PET-OMAD-S (machine-learned potential) gives tetragonal TiAu4 (#139) an atomic volume of 17.8 Å³/atom.

AM05 predicts that chalcopyrite AgTlSe2 has an atomic volume of 29.6 Å³/atom. Experimentally, AgTlSe2 (P-31m) has a volume of 28.01 Å³/atom (diffraction).

PET-OMat-S (machine-learned potential) gives hexagonal NiGe (#194) an atomic volume of 14.1 Å³/atom. Experimentally, NiGe (Pnma) has a volume of 13.40 Å³/atom (diffraction).

mBEEF gives tetragonal MgLa2Al (#123) an atomic volume of 28.8 Å³/atom.

DFT (r2SCAN) gives Ta2ZrC3 (P4/nmm) an atomic volume of 11.7 Å³/atom.

GFN1-xTB (tight binding) gives tetragonal Ga2AlP3 (#119) (P = 3 GPa) an atomic volume of 21.2 Å³/atom.

DFT-PBEsol gives cubic YAu2Al (#225) an atomic volume of 19.1 Å³/atom.

DFT-PBEsol predicts that tetragonal ordered Sc0.5Al0.5N (#115) (+1% (110) biaxial strain) has an atomic volume of 12.3 Å³/atom.

PET-MAD-S 1.6+D3(BJ) (machine-learned potential) gives cubic CaBeSi (#216) an atomic volume of 20.2 Å³/atom.

hybrid DFT (HSE06) gives monoclinic Na4HClBr2 (#10) an atomic volume of 23.1 Å³/atom.

PET-OMat-S (machine-learned potential) predicts that tetragonal ordered Hf0.5Zr0.5Au4 (#83) has an atomic volume of 18.2 Å³/atom.

DFT (r2SCAN) predicts that alpha-Sn (-1% axial strain in the [110] direction) has an atomic volume of 35.2 Å³/atom. In the lab, unstrained Sn (Fd-3m) shows a volume of 34.19 Å³/atom (diffraction).

BLYP+D3(BJ) predicts that antiperovskite K3AuO has an atomic volume of 26.9 Å³/atom. In experiments on it, the volume is 28.78 Å³/atom (diffraction).

PET-MAD-S 1.6 (machine-learned potential) predicts that AlGa2B6 (R-3m) has an atomic volume of 9.2 Å³/atom.

hybrid DFT (HSE06) gives LiBa4AuC2O10 (I-42m) an atomic volume of 14.6 Å³/atom.

DFT (r2SCAN) gives trigonal NaLiSnF6 (#149) an atomic volume of 12.0 Å³/atom.

MACE-MPA-0 (machine-learned potential) predicts that In2GaP3 (P3m1) has an atomic volume of 24.8 Å³/atom.

DFT-PBEsol predicts that rhombohedral CsAg2RhF6 (#148) (+1.6% axial strain in the [11-20] direction) has an atomic volume of 17.4 Å³/atom.

rVV10 gives orthorhombic CSe2 (#64) (P = 4.5 GPa) an atomic volume of 22.2 Å³/atom.

rVV10 gives trigonal Pt3Se4Te2 (#156) an atomic volume of 23.2 Å³/atom.

DFT-PBEsol predicts that orthorhombic Y2Ru2Zn (#71) has an atomic volume of 19.3 Å³/atom.

GFN1-xTB (tight binding) predicts that trigonal InAl3P3N (#156) has an atomic volume of 20.6 Å³/atom.

DFT (r2SCAN) predicts that hexagonal WRh5 (#189) has an atomic volume of 14.0 Å³/atom.

DFT-PBEsol predicts that trigonal Ge5Si2C (#156) has an atomic volume of 19.2 Å³/atom.